Crystal & Space group & Method & Result & measured \\
\hline
hcp Lu & - & BLYP & lattice constant a 3.539 angstrom; unit-cell parameter c 5.490 angstrom & a = 3.505, c = 5.549 Å (α, hP2, 298 K) \\
Sr2YNbO6 & P21/c & revPBE+D3 & V/N 14.1 Å³/atom & volume 14.05 Å³/atom (293 K, diffraction) \\